DFT-PBEsol run on Co2Si-type Ni₂Ge, (010) surface, 3.8 Å thick film finished: work function = 4.80 eV
DFT-PBE run on Al₂Cu (Immm, #71), (110) surface, 4.5 Å thick film finished: work function = 4.27 eV
DFT-PBE run on CdZn, (112̄0) surface slab, approx. thickness 9 Å, Mg instead of the outermost Cd finished: work function = 3.51 eV
DFT-PBEsol run on ZrTiNiSi₃ (Amm2, #38), (010) surface, 3.7 Å thick film finished: work function = 4.26 eV
RPBE run on IrCo₂Ni, (100) surface slab, ~10 Å thick ({100} of the parent tetragonal lattice), outermost Co replaced by Al finished: work function = 4.22 eV
vdW-DF-cx run on TiSiGe (F222, #22), (110) surface, 8.5 Å thick film finished: work function = 3.85 eV
DFT-PBE run on BaHg (Pm-3m), (110) surface, 11.6 Å film finished: work function = 2.57 eV
DFT (LDA) run on AuAg₃, (0001) surface slab, approx. thickness 10 Å, Mg instead of the outermost Ag finished: work function = 3.99 eV
DFT (LDA) run on Ti₃CN₂ (I4/mmm, #139), (001) surface, 12.7 Å thick film finished: work function = 3.33 eV
DFT-PBEsol run on NiCuAl₂ (P4/mmm, #123), (110) surface, 8.3 Å thick film finished: work function = 4.77 eV
PBE+D3(BJ) run on TaSe₂ (P6₃/mmc, #194), atomically thin sheet, 1-layer finished: work function = 5.36 eV; vs lab value: TaSe2 (P63/mmc): work function 5.5 eV (film, 4 layers, in-situ ultraviolet photoemission)
revPBE run on Fe₃CoPtNi (P3m1, #156), (112̄0) surface, 7.9 Å thick film finished: work function = 4.49 eV
DFT-PBE run on TiNbGe₂ (Cmmm, #65), (010) surface, 9.4 Å thick film finished: work function = 3.50 eV
DFT-PBEsol run on rutile WO2 (P42/mnm), (100) surface, 7.5 Å film finished: work function = 6.14 eV; vs lab value: WO2 (P21/c): work function 4.95 eV
DFT-r2SCAN run on HfSTe, Bi_{Te} center in a sheet, Bi doping level: 25% (remark: doubtful) finished: work function = 4.80 eV
DFT-PBE run on fcc Ag, (111) surface, 7.2 Å thick film finished: work function = 4.49 eV; vs lab value: work function 4.6 eV (single crystal, (111) face, UPS secondary electron cutoff)